PBEsol predicts that Co5Ga3 [Cmmm] has an a of 5.749 angstrom, a b-axis length of 7.917 angstrom, a unit-cell edge length c of 3.944 angstrom, a ρ_calc of 9.321 g/cm3 and an avg. NN distance rNN of 2.417 angstrom. r²SCAN predicts that ordered InP₀.₂₅As₀.₂₅Sb₀.₅ [Aem2, #39] has an a of 8.902 angstrom, a b-axis length of 8.880 angstrom, a unit-cell edge length c of 12.51 angstrom, a ρ_calc of 5.433 g/cm3, an avg. NN distance rNN of 2.656 angstrom and a d_min(As–first shell) of 2.642 angstrom. PBEsol gives AuZnInSe3 [P1] an a of 4.170 angstrom, a b-axis length of 5.907 angstrom, a unit-cell edge length c of 7.180 angstrom, a ρ_calc of 6.672 g/cm3 and an avg. NN distance rNN of 2.486 angstrom. HSE06 gives CaIn₂Te₄ [I422, #97] an a of 8.234 angstrom, a unit-cell edge length c of 7.076 angstrom, a ρ_calc of 5.401 g/cm3, an avg. NN distance rNN of 2.905 angstrom, a d_min(In–first shell) of 2.808 angstrom and a largest In–ligand distance in the first coordination shell of 2.808 angstrom. PBEsol gives Pt₃TeSe₃S₂ [Cm, #8] ((010) in-plane biaxial strain of -1.5%) an a of 11.79 angstrom, a b-axis length of 3.763 angstrom, a unit-cell edge length c of 8.139 angstrom, a ρ_calc of 9.377 g/cm3, an avg. NN distance rNN of 2.454 angstrom and a d_min(Pt–first shell) of 2.383 angstrom. r²SCAN gives Al5NAs2Sb2 [Cm] (at 2 GPa) an a of 6.782 angstrom, a b-axis length of 4.035 angstrom, a unit-cell edge length c of 16.46 angstrom, a ρ_calc of 4.037 g/cm3, an avg. NN distance rNN of 2.302 angstrom and a d_min(Sb–first shell) of 2.551 angstrom. HSE06 predicts that Be₂BO₃H [R3̄c, #167] ((0001) in-plane biaxial strain of +3%) has an a of 4.568 angstrom, a unit-cell edge length c of 22.94 angstrom, a ρ_calc of 1.871 g/cm3, an avg. NN distance rNN of 1.416 angstrom, a d_min(Be–first shell) of 1.456 angstrom and a largest Be–ligand distance in the first coordination shell of 1.660 angstrom. HSE06+D3 predicts that alpha-KrF₂ (at a pressure of 2 GPa) has an a of 4.017 angstrom, a unit-cell edge length c of 6.444 angstrom, a ρ_calc of 3.889 g/cm3, an avg. NN distance rNN of 1.875 angstrom, a d_min(Kr–first shell) of 1.875 angstrom and a largest Kr–ligand distance in the first coordination shell of 1.875 angstrom. Experiment gives KrF2 (I4/mmm) at ambient pressure a = 4.179, c = 6.489 Å (single crystal, 148 K, single-crystal X-ray diffraction). Experiment gives KrF2 (solid) at ambient pressure a density of 3.24 g/cm³ (tetragonal, calculated from lattice constants, X-ray). r²SCAN predicts that Mn₃TeO₈ [P2, #3] has an a of 4.500 angstrom, a b-axis length of 5.503 angstrom, a unit-cell edge length c of 4.950 angstrom, a ρ_calc of 5.696 g/cm3, an avg. NN distance rNN of 1.922 angstrom and a β (conventional cell) of 91.08 degrees. PBEsol gives FePt6Cu [I4/mmm] an a of 5.440 angstrom, a unit-cell edge length c of 7.678 angstrom, a ρ_calc of 18.85 g/cm3 and an avg. NN distance rNN of 2.717 angstrom. r²SCAN predicts that Y2Fe2CGe2 [C2/m] has an a of 10.65 angstrom, a b-axis length of 3.959 angstrom, a unit-cell edge length c of 6.797 angstrom, a ρ_calc of 6.623 g/cm3, an avg. NN distance rNN of 2.161 angstrom and a β (conventional cell) of 128.6 degrees. PBEsol gives Mn2NiIn3 [P4/mmm] (+1% biaxial strain in the (110) plane) an a of 3.003 angstrom, a unit-cell edge length c of 10.78 angstrom, a ρ_calc of 8.763 g/cm3, an avg. NN distance rNN of 2.741 angstrom, a d_min(Ni–first shell) of 2.670 angstrom and a largest Ni–ligand distance in the first coordination shell of 3.003 angstrom. r²SCAN predicts that aluminate sodalite Sr₄Al₆O₁₂S has an a of 9.280 angstrom, a ρ_calc of 3.061 g/cm3 and an avg. NN distance rNN of 1.927 angstrom. Experimentally, Sr4Al6O12S (I-43m) has a = 9.257 Å. HSE06 gives ZnSe [P4₂/mnm, #136] an a of 6.940 angstrom, a unit-cell edge length c of 4.049 angstrom, a ρ_calc of 4.917 g/cm3, an avg. NN distance rNN of 2.445 angstrom, a d_min(Zn–first shell) of 2.445 angstrom and a largest Zn–ligand distance in the first coordination shell of 2.502 angstrom. Experimentally, ZnSe (F-43m) has a density of 5.27 g/cm³ (Irtran 4). HSE06+D3 gives C5H6N2O4 [P-1] (+1% biaxial strain in the (010) plane) an a of 3.687 angstrom, a b-axis length of 9.763 angstrom, a unit-cell edge length c of 10.29 angstrom, a ρ_calc of 1.609 g/cm3, an avg. NN distance rNN of 1.105 angstrom and a d_min(O–first shell) of 0.989 angstrom. r²SCAN gives Fe₇Ni [Pmmm, #47] ((001) in-plane biaxial strain of -0.75%) an a of 2.830 angstrom, a b-axis length of 4.015 angstrom, a unit-cell edge length c of 8.118 angstrom, a ρ_calc of 8.095 g/cm3, an avg. NN distance rNN of 2.456 angstrom and a d_min(Ni–first shell) of 2.456 angstrom.